Computed values

According to vdW-DF-cx, hexagonal Y5Sn3 (space group P63/mcm) has a formation energy per atom of -0.8 eV/atom. When it is measured, the formation enthalpy is -582.4 kJ/mol (calorimetry).
According to HSEsol, Reuss's bound, as under hydrostatic pressure, orthorhombic CrOCl (chromium(III) oxychloride) (space group Pmmn) has a bulk modulus K of 5 GPa. Experimentally, it has a bulk modulus of 29 GPa (orthorhombic FeOCl-type layered ambient phase, single crystal, single-crystal x-ray diffraction in diamond anvil cell).
According to HISS, orthorhombic Bi6Cu3S10I (space group Pnma) (structure from r2SCAN relaxation) has a computed band-gap energy of 1.7 eV.
According to rev-vdW-DF2, tetragonal ZrAu2 (space group I4/mmm) has a unit-cell parameter a of 3.571 Å and a cell length c of 8.799 Å. In the lab, it shows a = 3.53 Å (MoSi2 type).
At the RPBE level, orthorhombic Pd(IO3)2 (palladium iodate) (space group Pbca) (remark: it relaxed far from the starting structure) shows a formation energy per atom of -0.1 eV/atom.
According to vdW-DF-cx, zinc-blende mercury selenide has a bulk modulus K of 49 GPa. Experimentally, it has a bulk modulus of 50 GPa (zincblende).
At the revTPSS level, alpha-gallium arsenate shows a formation energy per atom of -1.5 eV/atom. In experiments on GaAsO4 (P3121), the formation enthalpy is -240.6 kcal/mol (298 K).
At the PBE+D3 level, tetragonal Pb4Ga4GeS12 (space group P-421c) shows a computed minimum direct band gap of 2.26 eV. When it is measured, the band gap is 2.35 eV (optical spectrum).
According to vdW-DF-cx, hexagonal Bi2Ge3O9 (space group P63/m) has a formation energy per atom of -1.6 eV/atom.
According to revTPSS, A15 Nb3Au has a formation energy per atom of -0.1 eV/atom.
According to DFT-LDA, orthorhombic Re2O7 (rhenium(VII) oxide) (space group P212121) has a computed minimum direct band gap of 2.44 eV.
According to PET-OMat (a learned potential that was trained on PBE), at its own relaxed structure and not DFT's, B33 ZrNi has a formation energy per atom of -0.5 eV/atom. When it is measured, the formation enthalpy is -101 kJ/mol, or -0.5234 eV/atom (298 K, direct synthesis calorimetry).
At the rev-vdW-DF2 level, hexagonal tantalum diboride shows a longitudinal sound speed of 6.83 km/s, a transverse sound velocity of 4.01 km/s and a θ_D of 630 K. As measured, TaB2 (P6/mmm) has a Debye temperature of 545 K.
At the HSEsol level, orthorhombic CsErZnSe3 (space group Cmcm) shows a formation energy per atom of -1.6 eV/atom.
According to r2SCAN+rVV10, BaFe12O19 (space group P63/mmc) has a volume per atom of 11 Å³ per atom. When it is measured, the volume is 10.75 Å³/atom (diffraction).
According to DFT (PBE), CsCl-type TmCd (space group Pm-3m) has an elastic stiffness constant C33 of 79.5 GPa, an elastic stiffness constant C44 of 45.3 GPa and an elastic stiffness constant C66 of 45.3 GPa.